Computed values

ZrVW in Imma, +2.4% uniaxial strain along [001] | DFT-r2SCAN | average volume per atom: 17.6 Å^3/atom
La2NiSn in Pnma, no. 62 | DFT-PBEsol | average volume per atom: 26.8 Å^3/atom
Ba2CoZnO2S2 in P3m1, no. 156, (0001) biaxial strain, ε = +1.2% | DFT-r2SCAN | theoretical band gap Eg: 1.38 eV
L12 ZrPt3 | SevenNet-l3i5 (machine-learned potential) | bulk modulus B0: 221 GPa
Co3Ga2SnGe in C2/c, no. 15, FM ordering | HSE12s | theoretical band gap Eg: 0.00 eV
CaPt2AlGa in P4/nmm, no. 129 | DFT-r2SCAN | elastic tensor component C33: 183.4 GPa | elastic tensor component C44: 47.46 GPa | isotropic Poisson ratio (VRH): 0.344 | vL (polycrystal): 4.291 km/s | aggregate shear-wave velocity VS: 2.093 km/s | Debye temperature derived from elastic moduli: 264.7 K
MnFeCoNi in I-4m2, at 3 GPa | DFT-PBEsol | relative change in volume ΔV/V0: -1.215 %
C6H4F8N2O6 in P-1, no. 2 | r2SCAN+D3(BJ) | average volume per atom: 10.5 Å^3/atom; vs observed: volume 11.69 Å³/atom (293 K, diffraction)
MnPt2Se6 in C2/m, no. 12, FM ordering | TASK | magnetic moment per atom: 0.33 Bohr magnetons per atom
RbCl2 in I4/mmm, no. 139, under biaxial strain of +3% in the (110) plane, other dimensions fixed | DFT-PBEsol (remark: doubtful: two programs disagree under PBEsol) | directional harmonic mean hole mass ⟨1/mh*⟩⁻¹: 2.312 m0
Sc2V3Rh in R-3m | DFT-HSE06 | theoretical band gap Eg: 0.00 eV
lanthanum oxide bromide in P4/nmm, no. 129, lattice parameters set to YOBr values | HSE06+BSE | index of refraction at 589 nm (excitons included): 2.125; vs observed: LaOBr (tetragonal, P4/nmm): refractive index 2 (Tb- or Tm-doped phosphor)
Sr2MgO2I2 in C2/m | DFT-PBEsol | average volume per atom: 24.2 Å^3/atom
MgSbS2I in C2/m, no. 12 | PET-OMAD-S (machine-learned potential) | bulk modulus B0: 38 GPa
PtPdGe2 in Pmn21, +1.5% biaxial strain in the (001) plane | PET-OMat-S (machine-learned potential) | average volume per atom: 17.0 Å^3/atom
La3RhAl3Sn2 in P-62m, no. 189 | PET-MAD-S 1.6 (machine-learned potential) (remark: without LO-TO splitting) | top zone-centre optical mode: 286 1/cm
LaBiGeN2O2 in P3m1, no. 156 | DFT-PBEsol | theoretical density: 6.508 g/cc | average distance from each atom to its closest neighbor: 2.065 Å | lattice parameter a: 3.922 Å | unit cell dimension c: 9.203 Å | average of the 7 shortest interatomic distances from the Bi site: 2.479 Å
AuCuSb in F-43m, no. 216 | DFT-r2SCAN | ΔEf: 0.04 eV per atom
SrMg4O5 in C2/m, no. 12, (001) biaxial strain, ε = +4.5% | DFT-r2SCAN | average volume per atom: 11.5 Å^3/atom
TiW5Al2 in P-4m2, no. 115 | EAM (force field) | elastic tensor component C44: 79.06 GPa | isotropic Poisson ratio (VRH): 0.323 | vL (polycrystal): 5.583 km/s | aggregate shear-wave velocity VS: 2.852 km/s | Debye temperature derived from elastic moduli: 370.1 K
hafnium diarsenide in Pnma, no. 62 | MACE-MPA-0 (machine-learned potential) | ΔEf: -0.75 eV per atom
Co5CuAl4 in P4/mmm, on the lattice of Ir5CuAl4 | PBEsol+SOC | near-Fermi-level density of states (DOS, window half-width ≈ 0.2 eV): 0.838 states/eV per atom | largest local spin magnetic moment μ_spin: 0.752 Bohr magnetons | magnitude of the largest atomic orbital magnetic moment: 0.050 Bohr magnetons
Ba2Ag3Se2Te2 in I4/mmm, no. 139 | DFT-r2SCAN | theoretical density: 6.182 g/cc | average distance from each atom to its closest neighbor: 2.901 Å | lattice parameter a: 5.369 Å | unit cell dimension c: 18.85 Å | average of the 2 shortest interatomic distances from the Te site: 2.684 Å
CdMnSe2 in Cm, no. 8, (001) biaxial strain, ε = -1.6% | mBJ (remark: doubtful) | directional harmonic mean hole mass ⟨1/mh*⟩⁻¹: 0.660 m0